Computed values

Crystal & Symmetry & System & Method & Remark & Result & measured \\
\hline
Ba$_{9}$O$_{24}$Sc$_{2}$Si$_{6}$ & R$\bar{3}$ & - & r2SCAN meta-GGA & - & average volume per atom 15.1 Å³/atom & - \\
As$_{4}$ClCu$_{4}$Hf$_{8}$NaSe$_{2}$Si$_{8}$Te$_{2}$ & I4/mmm & - & r²SCAN+rVV10 & - & shear modulus 49 GPa; E 121 GPa & - \\
CdSc2SeS3 & R-3m & (01-12) surface & r²SCAN+rVV10 & - & γ$_{surf}$ 0.78 J m⁻² & - \\
BaIn$_{2}$Te$_{4}$ & I422 & neutral V$_\text{In}$ & r2SCAN meta-GGA & - & change in total supercell magnetisation on introducing a vacancy 1 Bohr magnetons & - \\
GeMg$_{2}$MnO$_{6}$ & R$\bar{3}$ & - & r²SCAN+U & the magnetic order is undecided & largest local moment 2.63 Bohr magnetons; magnetic polarization J 0.36 T; E(lowest non-FM order) − E(FM) 0.0 meV per magnetic atom & - \\
BaGeNiO & P4/nmm & - & r²SCAN+rVV10 & - & average volume per atom 17.6 Å³/atom & - \\
GdLi$_{2}$NO$_{3}$Si & Cm & - & r2SCAN meta-GGA & - & bulk modulus B$_{0}$ 132 GPa & - \\
Cl$_{4}$NaOTa & C2 & - & HSE06 hybrid DFT & - & calculated lowest direct bandgap 4.10 eV & - \\
MgO$_{8}$TeZn$_{4}$ & P4$_{3}$2$_{1}$2 & - & HSE06 hybrid DFT & - & calculated lowest direct bandgap 3.19 eV; calculated E$_{g}$ (with SOC) 3.19 eV; density ρ 5.74 g/cm³; ΔE vs. competing phases 18 meV/atom & - \\
Al$_{2}$Mg$_{2}$N$_{4}$Sr & P4/m & - & PBEsol ΔSCF, scaled to measurement & - & estimated E$_{abs}$ (Ce³⁺, lowest 4f→5d) 2.29 eV & - \\
CdZn2Be2S5 & C2 & - & r2SCAN meta-GGA & - & calculated lowest direct bandgap 3.30 eV & - \\
BaCa$_{6}$O$_{17}$P$_{4}$ & R$\bar{3}$m & (01$\bar{1}$2)-oriented surface & r2SCAN meta-GGA & - & γ$_{surf}$ 0.92 J m⁻² & - \\
MoO$_{4}$Ta & I4$_{1}$md & - & HSE06 hybrid DFT & - & calculated band gap 1.76 eV & - \\
AsCrNb$_{10}$Te$_{15}$V & Pm & - & r2SCAN meta-GGA & - & bulk modulus B$_{0}$ 58 GPa & - \\
Al$_{2}$MgN$_{4}$Si & Pmn2$_{1}$ & (110)-oriented surface & r2SCAN meta-GGA & - & γ$_{surf}$ 2.14 J m⁻² & - \\
CdO$_{2}$Zn & I$\bar{4}$2d & - & HSE06 hybrid DFT & - & calculated band gap 1.48 eV & - \\
Ba4InAs3Te & Pbam & - & r²SCAN+rVV10 & - & density ρ 5.17 g/cm³; ΔE vs. competing phases 37 meV/atom; E$_{coh}$ 3.96 eV per atom & - \\
FeNi2 & P2/m & - & r2SCAN meta-GGA & - & bulk modulus B$_{0}$ 204 GPa & - \\
I$_{7}$In$_{2}$K$_{2}$RbTl$_{2}$ & I4/mmm & - & r2SCAN meta-GGA & - & density ρ 4.50 g/cm³; ΔE vs. competing phases 14 meV/atom; E$_{coh}$ 2.54 eV per atom & - \\
Bi4O7 & P-1 & - & r²SCAN+D4 & - & average volume per atom 15.4 Å³/atom & volume = 15.47 Å³/atom (diffraction) \\
Pt$_{3}$Si & Pnma & (011)-oriented surface & BEEF-vdW, on RPBE's structures & - & BEEF-vdW oxygen adsorption energy E$_{ads}$ 0.42 eV; BEEF-vdW carbon adsorption energy E$_{ads}$ 2.48 eV; carbon adsorption energy minus oxygen adsorption energy with the BEEF-vdW functional 2.07 eV & - \\
ScRu2Al & Fm-3m & - & r2SCAN meta-GGA & - & calculated band gap 0.00 eV & - \\
BaPd2Ga2 & Fddd & - & DFT (PBEsol) & - & net magnetic moment μ 0.00 μB per atom & - \\
BaPa3N3Te & P4/nmm & - & r2SCAN meta-GGA & - & density ρ 8.81 g/cm³; ΔE vs. competing phases 318 meV/atom; E$_{coh}$ 6.28 eV per atom; Fermi-level density of states 0.56 per eV per atom & - \\